First-principles data

* CaFe2O14P4 (#2): r2SCAN+U d ln μ/d ln V of the magnetic moment μ 0.00, incompressibility K 70.7 GPa
* C16H10CrO6S (#11): r2SCAN+rVV10 Bader volume averaged over Cr sites 7.9 Å³, Bader volume averaged over H sites 6.4 Å³, Bader volume averaged over C sites 10.3 Å³, Bader volume averaged over O sites 18.0 Å³, Bader volume averaged over S sites 26.1 Å³
* Cl6KPuRb2 (#14): r2SCAN+U absolute value of the nuclear quadrupole coupling constant of potassium 0.638 MHz, maximum potassium nuclear quadrupole resonance (NQR) frequency 0.348 MHz
* YPdAs2 (P4/nmm): DFT (r2SCAN) N_4d(EF) of Y in states/(eV·Y atom) 0.61, N_4d(EF) of Pd in states/(eV·Pd atom) 0.89, N_4s(EF) of As in states/(eV·As atom) 0.025, N_4p(EF) of As in states/(eV·As atom) 0.63
* FrRbH2 (P4/mmm): r2SCAN+rVV10 shifted to the HSE06 gap n∞ 1.71, clamped-ion dielectric permittivity ε(∞) 2.93, 589 nm refractive index 1.78, double refraction at long wavelengths 0.007, refractive-index anisotropy at 589 nm 0.008, Abbe number 12
* F7KMn2Rb2 (#139): r2SCAN+U conduction-band effective mass 0.52 m0
* Co2TaTe2 (Pnma): r2SCAN+rVV10 Fermi-level DOS including spin-orbit effects 0.30 per eV per atom
* GaHfIrPd (#119): DFT (r2SCAN) average net Bader charge per Hf atom 1.77 e, average net Bader charge per Ir atom -1.39 e, average net Bader charge per Pd atom -0.66 e, average net Bader charge per Ga atom 0.28 e
* Pt2AuAl (P4/mmm): DFT (r2SCAN) ε2 at 0.5 eV excluding the intraband (Drude) term 28, ε2 at 0.75 eV excluding the intraband (Drude) term 19, ε2 at 1 eV excluding the intraband (Drude) term 20, ε2 at 1.25 eV excluding the intraband (Drude) term 23, ε2 at 1.5 eV excluding the intraband (Drude) term 22, ε2 at 2 eV excluding the intraband (Drude) term 15
* ScY2Zn (#44): DFT (r2SCAN) reflectance dip wavelength 620 nm, reflectance R(λ_dip) 48 %
* LaMn2Si2 (#139): DFT (r2SCAN) volume 18.5 Å^3/atom [experiment: volume 18.03 Å³/atom (diffraction)]
* La6CoPdPt2 (R3): DFT (r2SCAN) L* value 78, a* 1, yellowness (b*) 2, CIE 1976 a,b chroma 2
* ScCu2Ga (P63/mmc): DFT (r2SCAN) bulk modulus B 116 GPa
* Hf2CuIn (P4/mmm): DFT (r2SCAN) ρλ along the worst axis 26.5 ×10⁻¹⁶ Ω m²
* CuGeLaN (#129): DFT (r2SCAN) La 5d electron count per atom (filled states) 1.7, mean energy of the filled lanthanum 5d states measured from the Fermi level -3.16 eV, La 4f electron count per atom (filled states) 0.2, mean energy of the filled lanthanum 4f states measured from the Fermi level -2.27 eV, Cu 3d electron count per atom (filled states) 9.7, mean energy of the filled copper 3d states measured from the Fermi level -3.60 eV
* Zr4RhN2 (Cmcm): DFT (r2SCAN) width of the hyperbolic region 0.00 eV, mean ε2 over 800–2500 nm (interband only, no Drude term) 40